Simulation summary

[GGA-PBEsol] Fe₉Se₈ in Fm3̄m, #225 (remark: doubtful): lattice constant a = 10.34 Å, density = 6.812 g/cm³, mean distance to the nearest neighbour = 2.351 Å, mean distance from Se to its 4 nearest neighbours = 2.354 Å
[r²SCAN] Sb4As2SeS2 in C2/m (remark: doubtful: it relaxed to a cell whose proportions differ from the given one's by over 8%): formation energy = -0.09 eV per atom
[vdW-DF-C09] Co₂GaZr₅ in I4/mcm, #140: density of states within about 0.4 eV of the Fermi level = 1.169 states/eV per atom
[GGA-PBEsol] AgCuIrMg₃Y₃ in P3, #143, neutral magnesium on the yttrium site, 27 atoms per supercell: density of states within about 0.4 eV of the Fermi level = 0.696 states/eV per atom
[GGA-PBEsol] BIr₄Mg₂Sc₂ in I4/mmm, #139, tin atom occupying a magnesium lattice site, on 1 of 8 sublattice sites: density of states within about 0.4 eV of the Fermi level = 0.305 states/eV per atom
[SOGGA] Bi₂PdY₆ in P6̄2m, #189, (101̄0) face, d_slab = 7.2 Å: density of states within about 0.2 eV of the Fermi level = 1.255 states/eV per atom
[r2SCAN+D4] MgSSe₃Zn₃ in Cm, #8, (010) face, d_slab = 8.0 Å: surface energy = 0.53 J/m²
[r2SCAN+rVV10] CuNi₂S₅Te in Cm, #8 (remark: doubtful: it includes the strain energy of another functional's geometry): energy of mixing from Ni2CuTe6 and Ni2CuS6 in the C2/m structure = 45.12 meV/atom
[r²SCAN] Fe₃MnNi₈ in Fmmm, #69: net magnetic moment = 1.52 μB per atom
[HSE] Rb2NaMnF6 in I4/mmm, (100) surface, 8.8 Å film: net magnetic moment = 0.40 μB per atom
[HSE] Ge₃Ta₂Ti₃ in P6₃/mcm, #193, neutral missing titanium atom, 32 atoms per supercell: density of states within about 0.4 eV of the Fermi level = 0.413 states/eV per atom
[GGA-PBEsol] CoCuSnBi in P3m1, (11-20) surface, 4.1 Å film (remark: doubtful): density of states within about 0.2 eV of the Fermi level = 0.582 states/eV per atom
[HSE] Cl₂FRb in Cm, #8: formation energy = -1.37 eV per atom
[HSE] monoclinic yttrium sesquioxide in C2/m, #12, lead atom occupying an yttrium lattice site (site 2 of 3), on 1 of 12 sublattice sites: lattice constant a = 14.05 Å, lattice constant b = 3.487 Å, lattice constant c = 8.606 Å, mean distance from the doped site to its 7 nearest neighbours = 2.458 Å, change in volume per atom = 1.190 %
[r²SCAN] Y4BiTe2S in Imma: density = 6.299 g/cm³, mean distance to the nearest neighbour = 3.033 Å, lattice constant a = 8.601 Å, lattice constant b = 12.16 Å, lattice constant c = 8.591 Å, mean distance from Te to its 6 nearest neighbours = 3.034 Å
[GGA-PBEsol] AsHgP in P3m1, #156, (112̄0) face, d_slab = 5.2 Å: mean distance to the nearest neighbour = 2.558 Å, distance between the film's outermost nuclei = 3.659 Å, shortest distance between two atoms = 2.217 Å
[r²SCAN] α-elemental boron, substitutional chromium (7-fold site), on 1 of 48 sublattice sites: lattice constant a = 4.987 Å, lattice constant c = 12.52 Å, mean distance from the doped site to its 7 nearest neighbours = 2.124 Å, change in volume per atom = 2.063 %
[GGA-PBEsol] GeIn₂STe₂ in I4mm, #107, oxygen atom occupying a sulfur lattice site, on 1 of 5 sublattice sites: lattice constant a = 4.165 Å, lattice constant c = 17.70 Å, mean distance from the doped site to its 6 nearest neighbours = 2.730 Å, change in volume per atom = -0.624 %
[HSE] cubic TiS2 in Fd-3m, Lu substituting for Ti, 1 in 16: computed widest gap near the Fermi level = 0.369 eV, computed gap between filled and empty levels = 0.000 eV [lab value: undoped TiS2 (P-3m1): band gap 0.2 eV (approximate, degenerate semiconductor)]
[HISS] zinc monoxide in R3m, #160, (112̄0) face, d_slab = 8.1 Å: computed smallest direct gap = 3.758 eV [lab value: bulk ZnO (P63mc): band gap 3.4 eV (0 K)]
[GGA-PBEsol] Rb2As3 in Fmmm, neutral Rb vacancy (10-fold site), 30-atom cell, As-rich: formation energy = 1.05 eV
[rev-vdW-DF2] C₂TaV in P4mm, #99: density of states within about 0.4 eV of the Fermi level = 0.468 states/eV per atom
[GGA-PBEsol] tin ditelluride in P3̄m1, #164, (0001) face, d_slab = 11.3 Å: mean distance to the nearest neighbour = 2.987 Å, distance between the film's outermost nuclei = 8.883 Å, shortest distance between two atoms = 2.966 Å
[r2SCAN+SOC] Ni₂P₃Ti₄ in Amm2, #38, tantalum atom occupying a titanium lattice site (site 1 of 3), on 1 of 16 sublattice sites: density of states within about 0.4 eV of the Fermi level = 0.531 states/eV per atom
[HSE] ordered In₀.₇₅Ga₀.₂₅N in I4̄2m, #121, neutral gallium self-interstitial, 32 atoms per supercell: computed widest gap near the Fermi level = 0.500 eV, computed gap between filled and empty levels = 0.000 eV
[PET-MAD-S 1.6+D3(BJ) (machine-learned potential)] CdFrP in P4/nmm, #129: elastic constant C44 = 15.89 GPa, Poisson's ratio (Hill average) = 0.282, longitudinal speed of sound in a polycrystal = 2.863 km/s, transverse speed of sound in a polycrystal = 1.577 km/s, elastic Debye temperature = 166.8 K
[r²SCAN] Cl₆K₂MnNa in I4/m, #87, neutral missing chlorine atom (2-fold site), 30 atoms per supercell: net spin moment of the cell = 13 μB, largest spin moment on one atom = 4.184 μB
[PBEsol+DMFT] CoFe₂ in P3̄m1, #164, gallium atom occupying a cobalt lattice site, on 1 of 9 sublattice sites: largest lasting moment of a d shell in the paramagnet = 2.046 μB, largest instantaneous moment of a d shell = 2.470 μB
[HSE] Hf4Ti2SiGe3 in Amm2: volume = 17.7 Å³ per atom
[r²SCAN] Y3Ag2Al in P-3m1, (10-10) surface, 8.7 Å film: work function = 2.99 eV
[HSE] Co₂Si₂Zr in I4/mmm, #139, palladium atom occupying a cobalt lattice site, on 1 of 10 sublattice sites: substitution energy = -0.17 eV
[HSEsol] CsAgCl2 in P4/nmm, (100) surface, 9.9 Å film: computed band gap = 3.73 eV [lab value: bulk CsAgCl2 (Cmcm): optical gap 4.17 eV (powder, UV-vis spectrum)]